Nb4AlC3 [P63/mmc], at 2 GPa; DFT (PBEsol); volume 12.6 Å³/atom
In₄GaPAs₄ [I-4m2, tetragonal]; DFT (PBEsol); volume 26.5 Å³/atom
VTiSi₂ [Pmmm, orthorhombic]; PET-OMat-S (machine-learned potential); volume 13.8 Å³/atom
GdYTe2 [P-6m2], +1.2% biaxial strain in the (11-20) plane; DFT (PBEsol); volume 29.2 Å³/atom
PbHCl [P6₃/mmc, hexagonal]; PET-OMAD-S (machine-learned potential); volume 19.0 Å³/atom
FeSi-type RuSi, uniaxial strain ∥ [001]: +1.5%; DFT-LDA; volume 12.8 Å³/atom
TaNbO₅ [Pm, monoclinic]; SevenNet-l3i5 (machine-learned potential); volume 14.3 Å³/atom
SnSi₂O₆ [C2, monoclinic]; DFT (PBEsol); volume 14.1 Å³/atom
NaCl-type CuO; DFT (PBEsol); volume 9.1 Å³/atom; vs lab value: CuO (C2/c): volume = 10.13 Å³/atom (diffraction)
GeSi3 [Cm], +0.5% uniaxial strain along [100]; GFN1-xTB (tight binding); volume 22.6 Å³/atom
ZnRh [Pm-3m]; PET-OMat-S (machine-learned potential); volume 13.8 Å³/atom
ZrTa₂C₃ [P-3m1, trigonal]; MACE-MPA-0 (machine-learned potential); volume 11.7 Å³/atom